Computed values

Compound  Symmetry  System  Functional  Atomic volume [Å³/atom]  observed
Mo-Rh-Co compound Mo3Rh2Co  No. 187  -  PET-OMat-S (machine-learned potential)  14.3  -
Fe3TiSi2  P-3m1  -  PET-OMAD-S (machine-learned potential)  10.8  -
Mo2W2Se3S5  No. 8  -  DFT (LDA)  18.0  -
Rb2NaInI4 (rubidium sodium indium iodide)  No. 10  -  DFT-PBEsol  42.3  -
CuSc2O (copper scandium oxide)  No. 160  +3% biaxial strain in the (0001) plane  r2SCAN-L  15.2  -
InGa3As2N2  No. 6  -  r2SCAN+D4  17.3  -
Ta-Pt-Al compound TaPtAl  No. 216  -2.4% uniaxial strain along [110]  mBEEF  17.6  -
Ba2MgInAu4Zn4  No. 12  -  r2SCAN+D4  22.5  -
Mo-Rh-Ni compound Mo2RhNi  No. 47  -  MACE-MPA-0 (machine-learned potential)  14.0  -
Al3P2As  No. 115  -  DFT-r2SCAN  21.2  -
TaZrC2 (tantalum zirconium carbide)  No. 174  -  WC  13.2  -
Pb2MgS3 (lead magnesium sulfide)  No. 164  -  DFT-PBEsol  22.9  -
Ag2CdGeSe3Te  No. 8  +0.8% biaxial strain in the (010) plane  HSEsol  27.1  -
Ag-La-Zn-In compound AgLaZnIn2  No. 107  -  AM05  22.8  -
Sr-Ca-Li compound SrCa3Li2  No. 99  -  DFT-PBEsol  35.9  -
SrAuGa3  I4mm  -  DFT-r2SCAN  21.1  -
V8SiGe3  No. 89  -  MACE-MPA-0 (machine-learned potential)  13.7  -
CsLiAuBi  Ama2  -  DFT-r2SCAN  36.4  -
CsKPdBr4 (cesium potassium palladium bromide)  No. 119  -  DFT-HSE06  40.5  -
HgZn3Te2S2  Cm  -  DFT-r2SCAN  25.4  -
Cu3VS3Se  R3m  +0.75% uniaxial strain along [11-20]  DFT-HSE06  20.9  -
V4Si3Ge  No. 146  -  MS-PBEl  13.4  -
Ir-Zn compound Ir2Zn3  No. 164  -  BEEF-vdW  16.4  -
Hg3As2Cl2  P-1  -  r2SCAN+D3(BJ)-ATM+SOC  28.8  -
Al4TiO8  C2/m  -  MACE-MPA-0 (machine-learned potential)  10.5  -
Rb3BAs2  No. 15  at 3 GPa  DFT-r2SCAN  30.6  Rb3BAs2 (C2/c) at ambient pressure: volume 34.62 Å³/atom (diffraction)
Hf3ZrTi2Au3Cu3  No. 35  +2.4% uniaxial strain along [001]  HISS  17.5  -
BaSr2O3 (barium strontium oxide)  No. 71  -  DFT (LDA)  17.5  -
MgZnO2 (magnesium zinc oxide)  No. 187  at 4 GPa  DFT (LDA)  10.6  -
BiNbO4 (bismuth niobium oxide)  No. 15  -2% biaxial strain in the (001) plane  MACE-MPA-0 (machine-learned potential)  13.3  unstrained BiNbO4 (P-1): volume 13.55 Å³/atom (diffraction)
WSi3C4  Amm2  -  PET-OMAD-S (machine-learned potential)  11.0  -
Cd2SSe  I41/amd  -1.5% biaxial strain in the (001) plane  DFT (LDA)  20.3  -